## hafnium molybdenum silicide HfMoSi [#62]
GGA-PBEsol results
calculated energy band gap: 0.0 eV

## yttrium rhodium carbide YRh3C [#221]
PBE0 results
calculated occupied-unoccupied gap: 0.000 eV

## In3Al2BN6 [P31m]
PW91 results
ΔHf: -0.5 eV per atom

## palladium nickel silicide PdNiSi2 [#11]
GGA-PBEsol results
density of electronic states g(E) within roughly 0.2 eV on either side of the Fermi level: 0.309 states/eV per atom

## B3N2P [#156], (11-20) surface plane, 6.9 Å thick film
GGA-PBEsol results
specific surface energy: 0.7 J/m²

## B2 nickel monoaluminide, (110) surface plane, 6.1 Å thick film
GGA-PBE results
E_vac − EF: 4.7 eV
measured: work function = 4.81 eV (CsCl structure (B2), (110) face, photoemission low-energy cutoff)

## H2Mg2O3 [#164], neutral hydrogen monovacancy, supercell of 28 atoms
r2SCAN+D3(BJ) results
calculated max. energy gap near EF: 4.244 eV
calculated occupied-unoccupied gap: 0.650 eV

## 4H-tin disulfide, 2D form, 2L
PBEsol+D3(BJ) results
remark: doubtful
IP: 6.6 eV
measured: SnS2 (P-3m1): ionisation energy = 6.44 eV (single crystal, 300 K, slight surface contamination, possible band bending, XPS)